1. PbZnSSe (P3m1): PBEsol volume 27.5 Å³/atom
2. In<sub>2</sub>AlAs<sub>3</sub> (P3m1): HSE06 calculated smallest direct gap 0.768 eV
3. ZrCo<sub>4</sub>Ga<sub>8</sub> (I4/mmm): PBE largest spin moment on one atom 0.000 μB
4. VRuO<sub>4</sub> (Cmmm), -1.2% strain applied along the [001] axis: vdW-DF-cx volume 10.0 Å³/atom
5. ordered Mg<sub>0.5</sub>Hg<sub>0.25</sub>Zn<sub>0.25</sub>O (P4mm): MACE-MPA-0 (machine-learned potential) elastic constant C44 27.34 GPa, Poisson's ratio (Hill average) 0.350, longitudinal speed of sound in a polycrystal 5.034 km/s, transverse speed of sound in a polycrystal 2.415 km/s, elastic Debye temperature 354.8 K
6. HfVSe<sub>4</sub> (P4/mmm): LDA largest spin moment on one atom 1.880 μB
7. As2Pb2O7 (Fd-3m): r2SCAN volume 12.4 Å³/atom
8. ordered ZnS<sub>0.75</sub>Se<sub>0.25</sub> (P3m1): PBEsol lattice constant a 3.835 Å, lattice constant c 12.57 Å, density 4.531 g/cm³, mean distance to the nearest neighbour 2.332 Å, shortest distance from Zn to its first shell of neighbours 2.311 Å, longest distance from Zn to its first shell of neighbours 2.443 Å
9. Sn (P63/mmc): PET-OMat-S (machine-learned potential) volume 36.8 Å³/atom; vs lab value: Sn (I41/amd): volume 27.05 Å³/atom (diffraction)
10. CoAuC<sub>4</sub> (R-3m): LDA (remark: doubtful: it includes the strain energy of another functional's geometry) energy of formation 2.16 eV/atom
11. ordered Nb<sub>0.5</sub>Ta<sub>0.5</sub>Mo (Fm-3m): PBE density of states within about 0.2 eV of the Fermi level 0.622 states/eV per atom, mean Fermi velocity 7.574 10⁵ m/s
12. ReMo₃S₈ (P-6m2, hexagonal): HSE03 net moment 0.08 μB/atom
13. Mn<sub>3</sub>PtN (P-4m2), (001)-plane biaxial strain: -2.4%: PBEsol strain normal to the (001) plane 1.636 %
14. PbGeSe2 (P4/mmm): PET-OMat-S (machine-learned potential) volume 26.9 Å³/atom
15. wurtzite GaAs (P63mc), -2.4% biaxial strain in the (0001) plane: GFN1-xTB (tight binding) lowest optical phonon at the zone centre (negative if imaginary) 44.41 cm⁻¹
16. ordered LiZnP<sub>0.5</sub>As<sub>0.5</sub> (R3m): AM05 calculated band gap 1.15 eV